First-principles data

MgMn2Zn4O7 (R3m), fixed MgCd2Zn4O7 cell
functional: PBEsol+DMFT
long-time d-shell moment in the paramagnet (maximum over sites): 4.826 Bohr magnetons
max. instantaneous d moment: 4.844 Bohr magnetons

CdBr2 (Fm-3m)
functional: PBEsol
frequency of the lowest Γ-point optical mode (negative values denote imaginary frequencies): 57.72 1/cm

SmBi2O4Cl (P4/mmm)
functional: HSE06
V/N: 17.1 Å³/atom
expt.: volume = 16.90 Å³/atom (diffraction)

ZrSe2 (R-3m), +0.75% (0001) biaxial strain
functional: HSEsol
calculated electronic band gap: 0.97 eV
expt.: unstrained ZrSe2 (P-3m1): band gap = 1.2 eV

Cd3Zn2Te5 (Imm2)
functional: PET-OMat-S+D3(BJ) (machine-learned potential)
V/N: 31.9 Å³/atom

Hf2TaAlC4 (Pmmm)
functional: r2SCAN
ρ: 11.00 g/cm^3
⟨dNN⟩: 2.241 Å
lattice constant a: 3.211 Å
cell length b: 4.480 Å
unit-cell edge length c: 6.432 Å
average Ta-site bond length (6 nearest neighbors): 2.240 Å

La2Ru2GeSi (P4mm)
functional: r2SCAN
density of states within about 0.2 eV of the Fermi energy: 0.723 states/eV per atom
orientationally averaged unscreened plasma frequency: 3.371 eV
bare in-plane plasma frequency ωp,ab: 3.165 eV
Drude plasma energy ħω_p along the c axis: 3.750 eV
(ρλ)_avg over directions: 15.50 10⁻¹⁶ Ω m²
in-plane ρ0 × λ (⊥ c): 17.36 10⁻¹⁶ Ω m²

InGa2P3 (P6_3mc)
functional: PBEsol
frequency of the lowest Γ-point optical mode (negative values denote imaginary frequencies): 39.20 1/cm
mean phonon thermal conductivity κph at a temperature of 300 K: 39.51 W/(m K)
κph(300 K) perpendicular to the c axis: 44.40 W/(m K)
mean κ_lat of the monoisotopic crystal at room temperature: 41.18 W/(m K)

Pd4AuCu (P4/mmm)
functional: PBEsol
density of states within about 0.2 eV of the Fermi energy: 1.323 states/eV per atom
G_Hill: 52.43 GPa
Hill-averaged Young's modulus: 144.3 GPa
second-order elastic constant C11: 285.9 GPa
second-order elastic constant C12: 125.2 GPa
second-order elastic constant C13: 176.1 GPa

NbIrLi (P-62m)
functional: r2SCAN
formation enthalpy: -0.26 eV per atom

Mg3CdO4 (Pmmm)
functional: LDA
formation enthalpy: -2.54 eV per atom

TiVMo2O6 (R3), +1.2% biaxial strain in the (0001) plane
functional: vdW-DF-C09
remark: doubtful
density of states within about 0.2 eV of the Fermi energy: 0.456 states/eV per atom
spin polarisation in the vicinity of the Fermi level: -66.53 %
maximum local spin moment: 1.497 Bohr magnetons

CdMn2ZrO6 (R3)
functional: MACE-MPA-0 (machine-learned potential)
frequency of the lowest Γ-point optical mode (negative values denote imaginary frequencies): 112.1 1/cm

ZnCuO2 (P4/mmm)
functional: HSE06+D3(BJ)
V/N: 9.2 Å³/atom

Zr2LiS4 (P2/m)
functional: MACE-MPA-0 (machine-learned potential)
formation enthalpy: -1.57 eV per atom

Cu5Ga (Cmmm), +2% (001) biaxial strain
functional: HSE06
density of states within about 0.2 eV of the Fermi energy: 0.226 states/eV per atom
average in-plane stress (tensile positive): 0.433 GPa

Cd3S2Se (Immm)
functional: CHGNet 0.3.0 (machine-learned potential)
frequency of the lowest Γ-point optical mode (negative values denote imaginary frequencies): -101.6 1/cm

CdZn2PBr3 (Pm)
functional: evGW@r2SCAN
calculated smallest valence-to-conduction band gap at the same k-point: 3.562 eV

SrBeSbH (P3m1), uniaxially strained by +1.5% along [0001]
functional: HSE06
calculated electronic band gap: 1.93 eV

Cs2LiMoF6 (Fm-3m)
functional: LDA
calculated electronic band gap: 1.40 eV

Ti6O (P-31m), -1% (11-20) biaxial strain
functional: SevenNet-l3i5 (machine-learned potential)
strain energy: 1.889 meV atom⁻¹
average in-plane stress (tensile positive): -1.960 GPa

3R-CuInO2, +1.2% [11-20]/[1-100] shear strain
functional: r2SCAN
remark: without LO-TO splitting
highest phonon wavenumber at q = 0 (without LO–TO splitting): 671 1/cm
expt.: unstrained CuInO2 (3-layer polytype, R-3m): highest zone-centre phonon = 678 cm⁻¹ (powder, Raman)

Bi2O2Se (I4/mmm), +3% (100) biaxial strain
functional: PBEsol
V/N: 18.9 Å³/atom
expt.: unstrained Bi2O2Se (I4/mmm): volume = 18.49 Å³/atom (diffraction)

Cs2KNaOAt2 (Immm)
functional: SG4
remark: doubtful
average high-frequency dielectric constant: 3.537
orientationally averaged refractive index in the long-wavelength limit: 1.881

Ti2Nb3N5 (P-6m2)
functional: PBEsol
second-order elastic constant C13: 119.2 GPa
second-order elastic constant C33: 781.5 GPa
second-order elastic constant C44: 159.3 GPa
maximum local spin moment: 0.194 Bohr magnetons
Poisson's ratio (Voigt–Reuss–Hill average): 0.242
aggregate compressional wave velocity VP: 8.818 km/s

NbPt2Zn3 (P4/mmm)
functional: AM05
formation enthalpy: -0.37 eV per atom

ordered In0.2Ga0.4Al0.4N (Cm)
functional: r2SCAN+rVV10+SOC
remark: doubtful: it includes the strain energy of another functional's geometry
formation enthalpy: -0.94 eV per atom

Mn2Fe3 (Fmmm), at a pressure of 12 GPa
functional: PBEsol
V/N: 10.3 Å³/atom

Ba4PBiO (I4mm)
functional: vdW-DF-cx
hole effective mass (harmonic mean over directions): 0.243 m_0
G_Hill: 18.55 GPa
Hill-averaged Young's modulus: 48.12 GPa
second-order elastic constant C11: 64.39 GPa
second-order elastic constant C12: 32.10 GPa

Mo2SnPb3 (Fmm2)
functional: PBEsol
aggregate compressional wave velocity VP: 4.154 km/s
transverse wave speed cT in a polycrystalline solid: 2.413 km/s
Debye temperature from elastic constants: 285.7 K

Ag2ZnSiSTe3 (Cm)
functional: TM
calculated smallest valence-to-conduction band gap at the same k-point: 0.436 eV

TiTaCr4 (F-43m), +2% biaxial strain in the (110) plane
functional: r2SCAN
ρ: 8.818 g/cm^3
⟨dNN⟩: 2.548 Å
shortest center-to-vertex distance in the Ti coordination polyhedron: 2.817 Å
first-shell Ti bond distance (max.): 3.023 Å
εzz (z normal to the (110) plane): -1.861 %